Calculated properties

Compound  Symmetry  System  Method  Remark  Result  lab value
Mo2MnFeB3  Cmcm  double counting: fixed, bands: r2scan, kelvin: 600  r²SCAN+DMFT at 600 K with a fixed double counting  -  resistivity change with the assumed scattering rate scaled by 0.1 46 %  -
In(TeO3)Br  Pnma  -  r²SCAN+rVV10  -  bulk modulus 45 GPa  -
NdHf3S6  I4_1/amd  -  r²SCAN  -  density ρ 6.46 g/cm3; energy above the convex hull of competing phases 89 meV atom⁻¹; electronic density of states at the Fermi level N(E_F) 0.32 per eV per atom  -
Ru2NbIn  Fm-3m  temperature: 300, mass of: Nb, mass: 50.9  Boltzmann equation in r²SCAN+rVV10, with Nb's mass set to 50.9  -  mean relative phonon linewidth at 300 K (BTE, r2SCAN, one element's mass changed) 0.39 %; off-diagonal share of the phonon thermal conductivity at 300 K from r2SCAN Boltzmann transport with one atomic species assigned a different mass 0.88 %; r2SCAN BTE 4ph share of heat-carrying phonon scattering at T = 300 K with mass substitution on one element 4.5 %; κ-weighted median phonon MFP at 300 K with mass substitution on one element (Boltzmann transport, r2SCAN meta-GGA) 28.7 nm  -
mcconnellite (cuprous chromite)  -  temperature: 300  Boltzmann equation in r²SCAN+U  without scattering by spins  average lattice thermal conductivity at 300 K (r2SCAN+U) 67.0 W/m·K; lowest directional κ_L at 300 K (r2SCAN+U, phonon BTE) 62.76 W/m·K; lattice thermal conductivity anisotropy κ_max/κ_min at 300 K (r2SCAN+U, BTE) 1.20  thermal conductivity 5.5 W/(m K) (polycrystal, 300 K)
Pd2Cu5Be5  P4/nmm  -  r²SCAN  -  cell volume per atom 10.5 A^3/atom  -
AlGeSe3  R-3  -  r²SCAN+rVV10  -  bulk modulus 37 GPa  -
Pt8AsS15  P2/m  -  r²SCAN  -  density ρ 7.19 g/cm3; energy above the convex hull of competing phases 15 meV atom⁻¹; atomization energy per atom 4.30 eV per atom  -